PBE gives trigonal Cd<sub>2</sub>HgS<sub>2</sub>Se [P3m1, No. 156] an elastic constant C<sub>44</sub> of 13.48 GPa, a Poisson's ratio (Voigt–Reuss–Hill average) of 0.355, a longitudinal sound velocity v<sub>l</sub> (polycrystalline) of 3.510 km/s, an isotropic aggregate V<sub>S</sub> of 1.662 km/s and a Θ<sub>D</sub> (elastic) of 184.2 K.
EAM (force field) gives tetragonal FePtNi [I4mm, No. 107] an elastic constant C<sub>44</sub> of 118.0 GPa and a Poisson's ratio (Voigt–Reuss–Hill average) of 0.366.
PBEsol predicts that tetragonal Tl<sub>2</sub>Te<sub>5</sub> [I4/m, No. 87] has an elastic constant C<sub>44</sub> of 6.12 GPa and a longitudinal sound velocity v<sub>l</sub> (polycrystalline) of 2.125 km/s.
SevenNet-0 (machine-learned potential) predicts that trigonal CoRhNiAl<sub>3</sub> [P3m1, No. 156] has an elastic constant C<sub>44</sub> of 34.65 GPa, a Poisson's ratio (Voigt–Reuss–Hill average) of 0.388, a longitudinal sound velocity v<sub>l</sub> (polycrystalline) of 5.766 km/s, an isotropic aggregate V<sub>S</sub> of 2.470 km/s and a Θ<sub>D</sub> (elastic) of 358.2 K.
PET-MAD-S 1.6 (machine-learned potential) predicts that theta-TaN has an elastic constant C<sub>44</sub> of 205.8 GPa.
SevenNet-0 (machine-learned potential) gives rhombohedral YIn<sub>2</sub>GaO<sub>6</sub> [R3, No. 146] an elastic constant C<sub>44</sub> of 52.82 GPa, a Poisson's ratio (Voigt–Reuss–Hill average) of 0.336, a longitudinal sound velocity v<sub>l</sub> (polycrystalline) of 5.879 km/s, an isotropic aggregate V<sub>S</sub> of 2.924 km/s and a Θ<sub>D</sub> (elastic) of 417.8 K.
PET-OMat-S+D3(BJ) (machine-learned potential) predicts that trigonal SnSSe [P-3m1, No. 164] has an elastic constant C<sub>44</sub> of 8.03 GPa and a Poisson's ratio (Voigt–Reuss–Hill average) of 0.251.
SevenNet-l3i5 (machine-learned potential) gives hexagonal VMo<sub>2</sub>C<sub>3</sub> [P-6m2, No. 187] an elastic constant C<sub>44</sub> of 142.2 GPa, a Poisson's ratio (Voigt–Reuss–Hill average) of 0.301, a longitudinal sound velocity v<sub>l</sub> (polycrystalline) of 8.556 km/s, an isotropic aggregate V<sub>S</sub> of 4.563 km/s and a Θ<sub>D</sub> (elastic) of 702.8 K.
MACE-MPA-0 (machine-learned potential) gives tetragonal Li<sub>4</sub>BaN<sub>2</sub> [I4<sub>1</sub>/amd, No. 141] an elastic constant C<sub>44</sub> of 13.08 GPa, a Poisson's ratio (Voigt–Reuss–Hill average) of 0.293, a longitudinal sound velocity v<sub>l</sub> (polycrystalline) of 4.925 km/s, an isotropic aggregate V<sub>S</sub> of 2.664 km/s and a Θ<sub>D</sub> (elastic) of 357.5 K.
rigid-ion Morse (force field) predicts that rhombohedral Mg<sub>4</sub>Sn<sub>2</sub>SiGeO<sub>12</sub> [R3, No. 146] has an elastic constant C<sub>44</sub> of 97.76 GPa, a Poisson's ratio (Voigt–Reuss–Hill average) of 0.291, a longitudinal sound velocity v<sub>l</sub> (polycrystalline) of 8.152 km/s, an isotropic aggregate V<sub>S</sub> of 4.427 km/s and a Θ<sub>D</sub> (elastic) of 677.7 K.
PET-OMAD-S (machine-learned potential) gives wurtzite HgTe (on the lattice of CdTe) an elastic constant C<sub>44</sub> of 9.18 GPa, a Poisson's ratio (Voigt–Reuss–Hill average) of 0.384, a longitudinal sound velocity v<sub>l</sub> (polycrystalline) of 2.631 km/s, an isotropic aggregate V<sub>S</sub> of 1.141 km/s and a Θ<sub>D</sub> (elastic) of 118.1 K. When unstrained HgTe (F-43m) is measured, the Poisson's ratio is 0.344 (isotropic average of measured elastic constants) and the longitudinal speed of sound is 2.76 km/s (298 K). When unstrained HgTe (sphalerite, F-43m) is measured, the Debye temperature is 141 K.
SevenNet-l3i5 (machine-learned potential) predicts that tetragonal Fe<sub>2</sub>CoPd [P4/mmm, No. 123] (remark: doubtful: it relaxed to a cell whose proportions differ from the given one's by over 8%) has an elastic constant C<sub>44</sub> of 97.91 GPa.
MACE-MPA-0 (machine-learned potential) predicts that tetragonal AgPt<sub>2</sub>YO<sub>4</sub> [I4/mmm, No. 139] has an elastic constant C<sub>44</sub> of 19.16 GPa and a Poisson's ratio (Voigt–Reuss–Hill average) of 0.385.
PBEsol predicts that tetragonal PdS [P4<sub>2</sub>/mmc, No. 131] has an elastic constant C<sub>44</sub> of 12.81 GPa, a Poisson's ratio (Voigt–Reuss–Hill average) of 0.417, a longitudinal sound velocity v<sub>l</sub> (polycrystalline) of 4.771 km/s, an isotropic aggregate V<sub>S</sub> of 1.797 km/s and a Θ<sub>D</sub> (elastic) of 230.1 K.
MACE-MPA-0 (machine-learned potential) gives ThFe4Al8 [I4/mmm] an elastic constant C<sub>44</sub> of 59.03 GPa, a Poisson's ratio (Voigt–Reuss–Hill average) of 0.237, a longitudinal sound velocity v<sub>l</sub> (polycrystalline) of 6.162 km/s, an isotropic aggregate V<sub>S</sub> of 3.619 km/s and a Θ<sub>D</sub> (elastic) of 484.1 K.
PET-OMAD-S (machine-learned potential) gives rhombohedral AlBNSb [R3m, No. 160] an elastic constant C<sub>44</sub> of 49.14 GPa, a Poisson's ratio (Voigt–Reuss–Hill average) of 0.259, a longitudinal sound velocity v<sub>l</sub> (polycrystalline) of 6.571 km/s, an isotropic aggregate V<sub>S</sub> of 3.748 km/s and a Θ<sub>D</sub> (elastic) of 510.0 K.
PET-OMAD-S (machine-learned potential) predicts that trigonal Al<sub>3</sub>P<sub>2</sub>As [P3m1, No. 156] has an elastic constant C<sub>44</sub> of 34.84 GPa, a Poisson's ratio (Voigt–Reuss–Hill average) of 0.282, an empirical Vickers hardness estimate of 6.018 GPa, a longitudinal sound velocity v<sub>l</sub> (polycrystalline) of 6.799 km/s, an isotropic aggregate V<sub>S</sub> of 3.747 km/s and a Θ<sub>D</sub> (elastic) of 449.0 K.
PET-OMat-S (machine-learned potential) predicts that Au4NiAgSn6 [P3m1] has an elastic constant C<sub>44</sub> of 26.02 GPa, a Poisson's ratio (Voigt–Reuss–Hill average) of 0.369, a longitudinal sound velocity v<sub>l</sub> (polycrystalline) of 3.085 km/s, an isotropic aggregate V<sub>S</sub> of 1.405 km/s and a Θ<sub>D</sub> (elastic) of 166.5 K.
LDA predicts that Pd has an elastic constant C<sub>44</sub> of 85.22 GPa, a Poisson's ratio (Voigt–Reuss–Hill average) of 0.381, a longitudinal sound velocity v<sub>l</sub> (polycrystalline) of 4.946 km/s, an isotropic aggregate V<sub>S</sub> of 2.171 km/s and a Θ<sub>D</sub> (elastic) of 301.6 K. As measured, it has a C44 of 71.6 GPa (fcc), a Poisson's ratio of 0.39 (296 K, annealed), a longitudinal speed of sound of 4372 m/s (polycrystal, 293 K), a transverse speed of sound of 1900 m/s (fcc) and a Debye temperature of 274 K (low-temperature value).
vdW-DF-cx predicts that L12 ScGa<sub>3</sub> (on the lattice of ScAl3) has an elastic constant C<sub>44</sub> of 37.54 GPa, a Poisson's ratio (Voigt–Reuss–Hill average) of 0.279, a longitudinal sound velocity v<sub>l</sub> (polycrystalline) of 4.528 km/s, an isotropic aggregate V<sub>S</sub> of 2.506 km/s and a Θ<sub>D</sub> (elastic) of 321.8 K.
SevenNet-l3i5 (machine-learned potential) predicts that tetragonal WGeV [I4mm, No. 107] has an elastic constant C<sub>44</sub> of 59.38 GPa, a Poisson's ratio (Voigt–Reuss–Hill average) of 0.384, a longitudinal sound velocity v<sub>l</sub> (polycrystalline) of 4.446 km/s, an isotropic aggregate V<sub>S</sub> of 1.927 km/s and a Θ<sub>D</sub> (elastic) of 264.9 K.
MACE-MPA-0+D3(BJ) (machine-learned potential) gives trigonal Ce<sub>2</sub>TiO<sub>6</sub> [P-3m1, No. 164] an elastic constant C<sub>44</sub> of 112.9 GPa, a Poisson's ratio (Voigt–Reuss–Hill average) of 0.344, a longitudinal sound velocity v<sub>l</sub> (polycrystalline) of 6.675 km/s, an isotropic aggregate V<sub>S</sub> of 3.251 km/s and a Θ<sub>D</sub> (elastic) of 475.1 K.
PBE predicts that Na [Im-3m] has an elastic constant C<sub>44</sub> of 6.09 GPa and a Poisson's ratio (Voigt–Reuss–Hill average) of 0.344. Experimentally, Na (Im-3m) has a C44 of 4.19 GPa (cubic, single crystal, 299 K) and a Poisson's ratio of 0.32 (polycrystal).
r²SCAN gives L12 ScPd<sub>3</sub> [Pm-3m, No. 221] an elastic constant C<sub>44</sub> of 88.83 GPa, a Poisson's ratio (Voigt–Reuss–Hill average) of 0.322, a longitudinal sound velocity v<sub>l</sub> (polycrystalline) of 5.083 km/s, an isotropic aggregate V<sub>S</sub> of 2.607 km/s and a Θ<sub>D</sub> (elastic) of 346.7 K.
GFN1-xTB (tight binding) predicts that trigonal SiSn [P3m1, No. 156] has an elastic constant C<sub>44</sub> of 20.85 GPa, a Poisson's ratio (Voigt–Reuss–Hill average) of 0.329, an empirical Vickers hardness estimate of 3.550 GPa, a longitudinal sound velocity v<sub>l</sub> (polycrystalline) of 4.545 km/s, an isotropic aggregate V<sub>S</sub> of 2.296 km/s and a Θ<sub>D</sub> (elastic) of 254.4 K.
MACE-MPA-0 (machine-learned potential) gives InGa3Al2N6 [P-4m2] an elastic constant C<sub>44</sub> of 123.6 GPa.
PET-OMat-S (machine-learned potential) predicts that rhombohedral Sn<sub>2</sub>Pb<sub>2</sub>CGe<sub>3</sub> [R3m, No. 160] has an elastic constant C<sub>44</sub> of 19.69 GPa, a Poisson's ratio (Voigt–Reuss–Hill average) of 0.295, a longitudinal sound velocity v<sub>l</sub> (polycrystalline) of 3.360 km/s, an isotropic aggregate V<sub>S</sub> of 1.811 km/s and a Θ<sub>D</sub> (elastic) of 197.7 K.
LDA predicts that trigonal Mg<sub>2</sub>HgPAs [P3m1, No. 156] has an elastic constant C<sub>44</sub> of 27.88 GPa.
rigid-ion Morse (force field) predicts that ilmenite-type ZnSnO<sub>3</sub> [R-3, No. 148] has an elastic constant C<sub>44</sub> of 40.37 GPa.
PBEsol predicts that cubic MgGa<sub>3</sub> [Pm-3m, No. 221] has an elastic constant C<sub>44</sub> of 16.27 GPa, a Poisson's ratio (Voigt–Reuss–Hill average) of 0.381, a longitudinal sound velocity v<sub>l</sub> (polycrystalline) of 3.803 km/s, an isotropic aggregate V<sub>S</sub> of 1.670 km/s and a Θ<sub>D</sub> (elastic) of 214.4 K.
GFN1-xTB (tight binding) gives hexagonal-diamond Ge [P6<sub>3</sub>/mmc, No. 194] an elastic constant C<sub>44</sub> of 27.34 GPa.
SevenNet-0+D3(BJ) (machine-learned potential) gives hexagonal In<sub>2</sub>GaAlO<sub>6</sub> [P-6m2, No. 187] an elastic constant C<sub>44</sub> of 87.95 GPa, a Poisson's ratio (Voigt–Reuss–Hill average) of 0.327, a longitudinal sound velocity v<sub>l</sub> (polycrystalline) of 6.709 km/s, an isotropic aggregate V<sub>S</sub> of 3.399 km/s and a Θ<sub>D</sub> (elastic) of 503.7 K.